Computed values

* VMoS3Se (space group P3m1), on the lattice of TaMoS3Se: DFT-LDA net moment 0.1 μB/atom
* L12 Pd3Fe: PW91 net moment 1.1 μB/atom; vs observed: saturation moment per atom 1.1 μB (magnetic induction)
* HfTiV2O8 (space group Imm2), +0.8% biaxial strain in the (001) plane: DFT-LDA net moment 0.2 μB/atom
* Pt4Mn3Al (space group Im-3m): optB88-vdW (remark: not the ground state) net moment 1.6 μB/atom
* MgGe2TiTe5 (space group P3m1), +1.5% shear strain between [1-100] and [0001]: DFT-LDA net moment 0.0 μB/atom
* AgFeRhF6 (space group P4_2nm): PBE+U net moment 0.4 μB/atom
* MnSi2O5 (space group C2/c): r²SCAN net moment 0.0 μB/atom
* lithium nitridoferrate(III) (Li3FeN2) (space group Ibam), +2.4% uniaxial strain along [010], other dimensions held: GGA-PBEsol net moment 0.1 μB/atom
* CrTaTe4 (space group P-6m2): LDA (VWN) (remark: doubtful: the cells may be in different spin or electronic states, so their differences needn't come from the stated change) net moment 0.3 μB/atom
* C15 ZrFe2, -0.75% uniaxial strain along [110]: optB88-vdW net moment 0.9 μB/atom; vs observed: ZrFe2 (Fd-3m): net moment 1.15 μB/atom (at 4.2 K, from the saturation magnetisation, on a single crystal)
* Sc10FeSnGe6 (space group P-31m): GGA-PBE net moment 0.1 μB/atom
* Li3Ni3TiO8 (space group C2/c): r²SCAN net moment 0.2 μB/atom